Simulation summary

| crystal | symmetry | case | theory | remark | result | measured |
|---|---|---|---|---|---|---|
| ScAuCuGa | F-43m | Pd substituting for Cu, 1 in 8 | PBEsol | - | substitution energy -0.87 eV | - |
| AgBi₃O₄Br₂(110) slab | #38 | film thickness 7.8 Å | SevenNet-0 (machine-learned potential) | - | surface energy 0.40 J/m² | - |
| HfZrAs2S2 | C2 | neutral Hf vacancy, 30-atom cell | r2SCAN | - | density of states within about 0.4 eV of the Fermi level 0.258 states/eV per atom | - |
| NaAg2Cl3 | I4/mmm | (100) surface, 7.8 Å film | HSE06 | - | calculated band gap 3.18 eV | - |
| Ba5Sb4 | Cmce | (001) surface, 18.0 Å film | sX-LDA | - | electron affinity 2.00 eV | - |
| Sn3TeSe3 | P21/m | (100) surface, 8.8 Å film | PBEsol | - | density of states within about 0.2 eV of the Fermi level 0.300 states/eV per atom | - |
| Y₂Co₃Ge(101̄0) slab | #194 | film thickness 13.4 Å | HSE06 | doubtful: it includes the strain energy of another functional's geometry | surface energy -1.31 J/m² | - |
| pyrite-type PbO₂ | - | Ge at the Pb position, substitution level 1/16 | HSE06 | doubtful: it includes the strain energy of another functional's geometry | substitution energy -1.71 eV | - |
| W | #229 | - | EAM (force field) | - | shear modulus (Hill average) 158.5 GPa; Young's modulus (Hill average) 405.9 GPa; elastic constant C11 514.8 GPa; elastic constant C12 204.8 GPa; elastic constant C44 160.9 GPa; Poisson's ratio (Hill average) 0.280 | shear modulus 152 GPa (single crystal, same in all directions), Young's modulus 407 GPa (wire), C11 502 GPa (single crystal, 298 K), C12 204.5 GPa (single crystal, 298 K), C44 152 GPa (cubic, single crystal), Poisson's ratio 0.28 (polycrystal, 295 K) |
| Mg₄STe₃ | #25 | P at the S position, substitution level 1/4 | HSE06 | - | calculated widest gap near the Fermi level 1.590 eV; calculated gap between filled and empty levels 0.971 eV; net spin moment of the cell 1 μB; largest spin moment on one atom 0.318 μB | - |
| SrBi2HfO6 | R3 | - | r2SCANh | - | calculated band gap 4.13 eV | - |
| Sc4CNSe2 | P2/m | neutral Sc vacancy (next to 2 C and 1 N), 32-atom cell, from the pure elements | r2SCAN+SOC | doubtful: it includes the strain energy of another functional's geometry | formation energy 4.10 eV | - |